First-principles data

HSE06 run on Ta₄CoRh intermetallic (F-43m) (remark: not the ground state; doubtful) finished: K_0 = 180 GPa
PBEsol run on lanthanum cerium tin oxide LaCe₂SnO (P4/mmm) finished: K_0 = 81 GPa
HSE12s run on copper aluminum gallium oxide Cu₂AlGaO₄ (R-3m) finished: K_0 = 184 GPa
PBEsol run on Mg₃Cu₂In₂ intermetallic (R-3m) finished: K_0 = 61 GPa
PBEsol run on WRuCoAl intermetallic (Pmmm) finished: K_0 = 252 GPa
MACE-MPA-0 (machine-learned potential) run on zirconium molybdenum tin sulfide ZrMoSn₂S₈ (C2/m) finished: K_0 = 35 GPa
PET-MAD-S 1.6+D3(BJ) (machine-learned potential) run on W₄Se₅O₃ (Cm) finished: K_0 = 51 GPa
r2SCAN+rVV10 run on W5Se6Te4 (P-3m1), on the lattice of Pt5Se6Te4 finished: K_0 = 68 GPa
SevenNet-0 (machine-learned potential) run on Ir₂Sn intermetallic (Pnma) finished: K_0 = 206 GPa
PBEsol run on CrRhGa (P3m1) (remark: doubtful) finished: K_0 = 182 GPa
EAM (force field) run on CoPt₂Al₅ intermetallic (I4/mmm) finished: K_0 = 145 GPa
PBEsol run on TlSe-type TlInTe₂ finished: K_0 = 27 GPa [observed: bulk modulus = 19.4 GPa (tetragonal TlSe-type (B37), powder, high-pressure synchrotron XRD)]
MACE-MPA-0 (machine-learned potential) run on MnPt₇ intermetallic (I4/mmm) finished: K_0 = 244 GPa
rVV10 run on hafnium vanadium telluride Hf₂VTe₆ (C2/m) finished: K_0 = 29 GPa
SevenNet-l3i5 (machine-learned potential) run on yttrium zirconium tantalum oxide YZrTaO₆ (P-31c) finished: K_0 = 145 GPa
Stillinger-Weber (force field) run on Cd5ZnS3Se3 (P3m1) finished: K_0 = 61 GPa